First-principles data

Crystal	Space group	System	Method	Remark	Result	experiment
tetragonal SrZnBiF	P4/nmm	+1.5% biaxial strain in the (001) plane	HSE06	-	theoretical band gap 0.35 eV	-
tetragonal Ba₂Zr₂S₅	P4/mmm	-	r2SCAN	-	volume 25.9 Å³ per atom	-
RbSnTe2	I4/mcm	-	optB86b-vdW	-	density of states within about 0.2 eV of the Fermi level 0.351 states/eV per atom	-
ordered ReSSe₀.₅Te₀.₅	-	sheet	r2SCAN	-	mean distance to the nearest neighbour 2.455 Å; height between the outermost atoms 3.330 Å; lattice constant a 3.172 Å; lattice constant b 5.990 Å; mean distance from the Re site to its 6 nearest neighbours 2.519 Å	-
NaCl-type InAs	-	at 4 GPa	BLYP	-	density of states within about 0.2 eV of the Fermi level 0.643 states/eV per atom; mean Fermi velocity 7.652 10⁵ m/s	-
orthorhombic ScPO₄	Cmcm	-	SCAN	doubtful	hole mass (harmonic mean over directions) 1.865 m_e	-
rhombohedral ordered In₀.₇₅Al₀.₂₅Sb₀.₃₇₅As₀.₆₂₅	R3m	at 2 GPa	AM05	-	theoretical band gap 0.00 eV	-
monoclinic NbPt₂S₄Te₂	C2/m	-	r²SCAN+D3(BJ)	-	formation energy -0.47 eV per atom	-
rhombohedral AuCuSO	R3m	-	r2SCAN	-	lowest optical phonon at the zone centre (negative if imaginary) 85.57 cm⁻¹	-
CaTiIrGa	F-43m	-	LDA	-	theoretical band gap 0.69 eV	-
tetragonal CuGa₂PS₂	I-4m2	+4.5% uniaxial strain along [001]	AM05	-	mean electron effective mass 0.13 electron masses	-
Ruddlesden–Popper Li₂SrNb₂O₇	I4/mmm	+1% biaxial strain in the (001) plane	PET-MAD-S 1.6 (machine-learned potential)	-	volume 11.8 Å³ per atom	unstrained Li2SrNb2O7 (I4/mmm): volume 11.76 Å³/atom (diffraction)